Q: What does DFT (r2SCAN) give for Cu1 Si1 Y1 (P4/nmm)?
A: The formation energy per atom is -0.69 eV atom⁻¹.

Task: estimate the DFT (PBEsol) result for Al2 Se2 Te3 (Cm).
Answer: formation energy per atom -0.34 eV atom⁻¹

In the lab, unstrained Cu2O (cuprite, Pn-3m) shows a highest zone-centre phonon of 605 cm⁻¹ (single crystal, infrared reflectance with Kramers-Kronig transformation).
Q: What does DFT (r2SCAN) give for cuprite cuprous oxide ((110) biaxial strain, ε = +1%) (remark: without LO-TO splitting)?
A: The ω<sub>max</sub>(Γ) is 647 1/cm.

Task: estimate the PET-MAD-S 1.6+D3(BJ) (machine-learned potential) result for Hg1 Mg5 S4 Te2 (R3).
Answer: modulus of rigidity (Hill average) 17.61 GPa, VRH-averaged elastic modulus E 47.17 GPa, C11 74.88 GPa, C12 38.83 GPa, C13 34.29 GPa and C33 76.15 GPa

Q: What does BEEF-vdW give for As1 C2 P3 V4 (Pm)?
A: The volume is 12.0 A^3/atom.

Q: What does DFT (PBEsol) give for chalcopyrite CdSiAs2 (I-42d)?
A: The C44 is 43.83 GPa, the maximum zone-centre vibrational frequency of the computational cell is 381.4 1/cm, the VRH Poisson's ratio is 0.294, the aggregate compressional wave velocity V<sub>P</sub> is 4.667 km s⁻¹, the isotropic aggregate V<sub>S</sub> is 2.522 km s⁻¹ and the θ<sub>D</sub> from elastic constants is 291.5 K.

Task: estimate the hybrid DFT (HSE06) result for Au3 P1 Y1 (P4mm).
Answer: DOS near E<sub>F</sub> (about ±0.2 eV) 0.282 states/eV per atom

Task: estimate the DFT (PBEsol) result for Na2ZnSnSeS3 (Cm) (remark: doubtful).
Answer: mean high-frequency relative permittivity 5.011 and mean long-wavelength refractive index 2.239

Task: estimate the vdW-DF3-opt2 result for Ba1 In2 (P6<sub>3</sub>/mmc) (remark: doubtful: it includes the strain energy of another functional's geometry).
Answer: formation energy per atom -0.53 eV atom⁻¹

Q: What does hybrid DFT (HSE06) give for Hg3SnSeTe3 (P4/mmm)?
A: The softest optical mode frequency at q = 0 (negative if unstable) is -38.04 1/cm.

Task: estimate the DFT (PBEsol) result for Hf4CuC2S (P-6m2).
Answer: formation energy per atom -0.94 eV atom⁻¹

Task: estimate the DFT (r2SCAN) result for Bi1 Ga2 Nb4 Rh4 Sb1 (I-4).
Answer: directionally averaged hole effective mass (harmonic mean) 0.448 m_0

Task: estimate the PET-OMat-S (machine-learned potential) result for Hg1 Pb1 Se2 (P-4m2).
Answer: volume 35.7 A^3/atom

Task: estimate the DFT-LDA result for Cd5 S1 Se3 Te1 (R3m) (+1.2% uniaxial strain parallel to [11-20]).
Answer: volume 27.3 A^3/atom

Q: What does PET-OMat-S (machine-learned potential) give for Ir1 Ni1 Pt2 (Pmmm)?
A: The formation energy per atom is 0.01 eV atom⁻¹.

Q: What does DFT (r2SCAN) give for Al1 Na1 S2 (I-42d) (in the AgAlS<sub>2</sub> lattice)?
A: The static dielectric constant κ is 5.7.

Q: What does PET-OMAD-S (machine-learned potential) give for Au1 Hf1 Sc1 Zn1 (P4mm)?
A: The K<sub>0</sub> is 109 GPa.

Q: What does PET-OMat-S (machine-learned potential) give for Zr2MoAu (Fm-3m)?
A: The volume is 19.2 A^3/atom.

Q: What does DFT (r2SCAN) give for Be4 Cs1 P3 (P4/mmm) (remark: doubtful)?
A: The m<sub>e</sub>* is 0.36 m_0.

Q: What does MACE-MPA-0 (machine-learned potential) give for As1 Pt1 Sr1 (P-6m2)?
A: The volume is 23.8 A^3/atom.

Q: What does MACE-MPA-0 (machine-learned potential) give for TiCu5 (F-43m) (remark: without LO-TO splitting)?
A: The ω<sub>max</sub>(Γ) is 354 1/cm.

Task: estimate the DFT-LDA result for F (R-3m) (remark: doubtful: the pseudopotential, basis or grid may have caused an error).
Answer: calculated energy band gap 1.90 eV

Task: estimate the DFT (r2SCAN) result for Ag1 Ca1 Ni2 Zn2 (P-3m1).
Answer: volume 16.6 A^3/atom

Task: estimate the PET-OMat-S (machine-learned potential) result for Cd1 Pb2 Sn1 Te4 (R-3m).
Answer: softest optical mode frequency at q = 0 (negative if unstable) 19.63 1/cm